{"compound": "Sr2Pd2Ag", "space_group": "C2/c", "method": "SG4", "average volume per atom [Å³ per atom]": 23.7}
{"compound": "NaKMg2BiSb", "space_group": "Aem2", "method": "r2SCAN meta-GGA", "average volume per atom [Å³ per atom]": 30.7}
{"compound": "C20H20F6O4PS12", "space_group": "P-1", "system": "ε_[010] = -0.75%, uniaxial", "method": "r²SCAN+D4", "average volume per atom [Å³ per atom]": 11.8, "expt.": "unstrained C20H20F6O4PS12 (P-1): volume 12.20 Å³/atom (293 K, diffraction)"}
{"compound": "In3GaTe4", "space_group": "Pmmm", "system": "-2.4% uniaxial strain along [010]", "method": "DFT (PBEsol)", "average volume per atom [Å³ per atom]": 27.8}
{"compound": "ilmenite-type calcium tin oxide", "system": "under biaxial strain of -3% in the (0001) plane", "method": "HSE06 hybrid DFT", "average volume per atom [Å³ per atom]": 13.0, "expt.": "unstrained CaSnO3 (R-3): volume 13.29 Å³/atom (diffraction)"}
{"compound": "RbPbGeO3F", "space_group": "P-6m2", "method": "r2SCAN meta-GGA", "average volume per atom [Å³ per atom]": 20.1}
{"compound": "Ta4Nb7", "space_group": "P-1", "system": "under biaxial strain of -0.5% in the (001) plane", "method": "DFT (PBEsol)", "average volume per atom [Å³ per atom]": 17.5}
{"compound": "PbGe7SeTe7", "space_group": "Cm", "method": "r2SCAN meta-GGA", "average volume per atom [Å³ per atom]": 28.7}
{"compound": "NbMoAgAl5", "space_group": "Pmm2", "method": "r²SCAN+SOC", "average volume per atom [Å³ per atom]": 15.6}
{"compound": "Co2AgNi5", "space_group": "P2", "system": "+0.75% biaxial strain in the (001) plane", "method": "PET-OMat-S (machine-learned potential)", "average volume per atom [Å³ per atom]": 11.8}
{"compound": "MgZrF6 (magnesium hexafluorozirconate)", "space_group": "P4/mmm", "method": "PBE0", "average volume per atom [Å³ per atom]": 16.8}
{"compound": "Co3Pd5", "space_group": "P4/mmm", "method": "MEAM (force field)", "average volume per atom [Å³ per atom]": 13.4}